Computed values

* monoclinic ordered Zn0.5Hg0.5S (space group Cm): PET-OMat-S (machine-learned potential) Voigt–Reuss–Hill shear modulus 22.35 GPa, Hill-averaged Young's modulus 59.42 GPa, Poisson's ratio (Voigt–Reuss–Hill average) 0.329, longitudinal sound speed in the polycrystalline material 3.864 km s⁻¹, shear sound speed (polycrystalline) 1.950 km s⁻¹, Debye temperature (elastic) 227.9 K
* c-BP: GGA-PBEsol Voigt–Reuss–Hill shear modulus 163.6 GPa, Hill-averaged Young's modulus 371.0 GPa, c11 345.7 GPa, c12 80.41 GPa, c44 188.2 GPa, Poisson's ratio (Voigt–Reuss–Hill average) 0.134 [lab value: shear modulus 136 GPa, Young's modulus 324 GPa, C11 315 GPa (zincblende), C12 100 GPa (zincblende, 298 K, Brillouin scattering), C44 160 GPa (zincblende, 298 K, Brillouin scattering), Poisson's ratio 0.15 (polycrystal, derived from nanoindentation modulus and X-ray bulk modulus)]
* orthorhombic InGaAlAsSb2 (space group C222): MACE-MPA-0 (machine-learned potential) Voigt–Reuss–Hill shear modulus 15.79 GPa, Hill-averaged Young's modulus 42.81 GPa, maximum phonon frequency at Γ (simulation cell) 234.4 cm⁻¹, Poisson's ratio (Voigt–Reuss–Hill average) 0.356, longitudinal sound speed in the polycrystalline material 3.393 km s⁻¹, shear sound speed (polycrystalline) 1.604 km s⁻¹
* Al5InP3As3 (space group Pm): PET-OMAD-S (machine-learned potential) Voigt–Reuss–Hill shear modulus 35.85 GPa, Hill-averaged Young's modulus 92.20 GPa, maximum phonon frequency at Γ (simulation cell) 427.0 cm⁻¹, E_mix (ref. In2PAs and Al2PAs, both Pm) 11.84 meV/atom, Poisson's ratio (Voigt–Reuss–Hill average) 0.286, Vickers hardness (empirical model) 5.413 GPa
* monoclinic FeRu (space group C2/m): SevenNet-l3i5 (machine-learned potential) Voigt–Reuss–Hill shear modulus 99.05 GPa, Hill-averaged Young's modulus 265.2 GPa, maximum phonon frequency at Γ (simulation cell) 302.4 cm⁻¹, alloy formation energy referenced to the P63/mmc phases of ruthenium and iron 36.41 meV/atom, Poisson's ratio (Voigt–Reuss–Hill average) 0.339, longitudinal sound speed in the polycrystalline material 6.182 km s⁻¹
* cubic ordered CdSe0.25S0.75 (space group P-43m): r²SCAN Voigt–Reuss–Hill shear modulus 16.55 GPa, Hill-averaged Young's modulus 45.33 GPa, E_mix (ref. CdSe and CdS, both F-43m) 4.455 meV/atom, Poisson's ratio (Voigt–Reuss–Hill average) 0.369, longitudinal sound speed in the polycrystalline material 4.030 km s⁻¹, shear sound speed (polycrystalline) 1.833 km s⁻¹
* orthorhombic WSnS2Te2 (space group Imm2): PET-MAD-S 1.6 (machine-learned potential) Voigt–Reuss–Hill shear modulus 17.42 GPa, Hill-averaged Young's modulus 43.82 GPa
* orthorhombic Zr5ScGaTe2 (space group Amm2): PET-OMat-S (machine-learned potential) Voigt–Reuss–Hill shear modulus 48.48 GPa, Hill-averaged Young's modulus 125.4 GPa, maximum phonon frequency at Γ (simulation cell) 269.9 cm⁻¹, E_mix (ref. Sc6GaTe2 and Zr6GaTe2, both P-62m) 2.278 meV/atom, Poisson's ratio (Voigt–Reuss–Hill average) 0.293, longitudinal sound speed in the polycrystalline material 4.882 km s⁻¹